First-principles data

When Al5P2Sb2As (P1, #1) is calculated with DFT (r2SCAN), the atomic volume is 24.2 Å^3/atom.
In experiments on Sb (R-3m), the volume is 29.99 Å³/atom (78 K, diffraction). When A7 Sb is calculated with r2SCAN+D3(BJ)-ATM, the atomic volume is 30.7 Å^3/atom.
We ran HLE17 on Al3As2Sb (Pmn21, #31) and found that its calculated minimum direct band gap is 1.417 eV.
We ran hybrid DFT (HSE06) on Sr3La3AlGa2Si3 (C2) and found that its enthalpy of formation is -0.59 eV atom⁻¹.
We ran DFT (LDA) on Zr5TiC3 (R3, #146) and found that its density of electronic states g(E) within roughly 0.2 eV on either side of the Fermi level is 0.764 states/eV per atom.
We ran BEEF-vdW on ZnZrMg (P4/nmm, #129) (+3.6% equibiaxial strain in (001)) and found that its lowest optical phonon frequency at Γ (imaginary shown as negative) is 57.70 1/cm.
When Ti2Ir2BiSb (P-4m2) is calculated with DFT (r2SCAN), the m_h* (harmonic average over directions) is 0.474 mₑ.
When GaInHf4C2 (P-6m2, #187) is calculated with DFT (PBEsol), the C33 is 262.3 GPa, the C44 is 96.09 GPa, the ν_VRH is 0.210, the longitudinal wave speed c_L in a polycrystal is 4.949 km/s, the transverse acoustic velocity v_T in polycrystalline form is 3.000 km/s and the Debye temperature from elastic constants is 387.1 K.
We ran DFT (PBEsol) on Sr3BaO4 (Cmmm, #65) and found that its enthalpy of formation is -2.74 eV atom⁻¹.
When AlAuAg3 (Cm, #8) is calculated with PET-OMAD-S (machine-learned potential), the shear modulus (VRH average) is 19.17 GPa, the Hill-averaged Young's modulus is 54.50 GPa, the maximum zone-centre phonon frequency ω_max of the modelled cell is 266.9 1/cm, the mixing enthalpy with respect to I4/m Au4Al and I4/m Ag4Al is -17.61 meV/atom, the ν_VRH is 0.421 and the longitudinal wave speed c_L in a polycrystal is 3.562 km/s.
When GeSi8C (R3m, #160) is calculated with r2SCAN+SOC, the density of electronic states g(E) within roughly 0.2 eV on either side of the Fermi level is 0.041 states/eV per atom.
We ran DFT (LDA) on GaIn4P5 (I-4, #82) (-4.5% [100] uniaxial strain) and found that its strain-induced change in total energy is 11.10 meV/atom and its tension-positive uniaxial stress is -3.158 GPa.
When Al2Zn2Y (I4/mmm, #139) is calculated with DFT (r2SCAN) (remark: without LO-TO splitting), the highest phonon wavenumber at q = 0 (without LO–TO splitting) is 300 1/cm.
When VSeBr (P21/m) is calculated with DFT (LDA), the net spin moment is 0.67 μ_B/atom.
We ran PBEsol+D3(BJ) on LiICl2 (P63/mmc) and found that its atomic volume is 24.9 Å^3/atom.
When Mo2SrSi2C (P4/mmm, #123) is calculated with DFT (r2SCAN), the resistivity ρ at 300 K is 39.9 μΩ cm.